DFT results

Ta$_{2}$LaSi$_{2}$C (space group No. 123) by MACE-MPA-0 (machine-learned potential) → volume per atom 18 Å³ per atom
Sb$_{3}$Se$_{3}$O (space group No. 176) by TPSS (remark: doubtful) → DOS within ~0.4 eV of E$_{F}$ 0.273 states/eV per atom
Sc$_{2}$La$_{8}$Sb$_{2}$SeS$_{3}$ (space group No. 12) by r²SCAN → Sc-site bond length averaged over the 6 nearest neighbours 3.339 Å
C$_{12}$H$_{12}$O$_{4}$ (space group No. 12), external pressure of 4.5 GPa by optB88-vdW → volume per atom 7 Å³ per atom [experiment: C12H12O4 (C2/m) at ambient pressure: volume 9.20 Å³/atom (293 K, diffraction)]